Computed values

* sodium antimony disulfide (space group P21/c, monoclinic): HSE06 hybrid DFT calculated bandgap 1.9 eV; vs measured: NaSbS2 (C2/c): optical gap = 1.73 eV (at room temperature, by diffuse reflectance, on a powder)
* NaAgAl2S4 (space group I-4): HSEsol calculated bandgap 3.5 eV
* HP-Bi2O3 (space group P31c): HSE06 hybrid DFT calculated bandgap 2.6 eV; vs measured: Bi2O3 (α, monoclinic, P21/c): band gap = 2.85 eV
* BaThO3 (space group Pnma): HSE06 hybrid DFT calculated bandgap 5.5 eV
* C40 tantalum disilicide: r2SCAN meta-GGA calculated bandgap 0.0 eV; vs measured: band gap = 0 eV (a metal, no gap)
* sodium yttrium carbonate (space group P-6c2, hexagonal): r2SCAN meta-GGA calculated bandgap 4.8 eV
* BaCu4CdO4 (space group C2221): HSE06 hybrid DFT calculated bandgap 1.6 eV
* GdC4 (space group C2/m, monoclinic): r2SCAN meta-GGA calculated bandgap 0.0 eV
* Li2MnO2 (space group C2): HSE06 hybrid DFT calculated bandgap 2.6 eV
* rubidium tetrafluoroborate (space group I41/amd, tetragonal): an optimally tuned hybrid with spin-orbit coupling calculated bandgap 14.2 eV
* Rb3Re3AuAs3 (space group P63/m): r2SCAN+rVV10 calculated bandgap 0.0 eV
* bismuth sulfoiodide (space group I41md, tetragonal): HSE06 hybrid DFT calculated bandgap 2.5 eV; vs measured: BiSI (Pnma): optical gap = 1.58 eV (light polarised E perpendicular to c)
* ordered Cs3LaI3.5Br2.5 (space group P1, triclinic): r2SCAN+rVV10 calculated bandgap 3.9 eV
* Na4TlBr5 (space group Immm, orthorhombic): HSE06 hybrid DFT calculated bandgap 3.7 eV
* Mg2Al2SbSe5 (space group R-3m, rhombohedral): r2SCAN+rVV10 calculated bandgap 0.9 eV
* KNbCl6 (space group I-4): evGW0 calculated bandgap 4.9 eV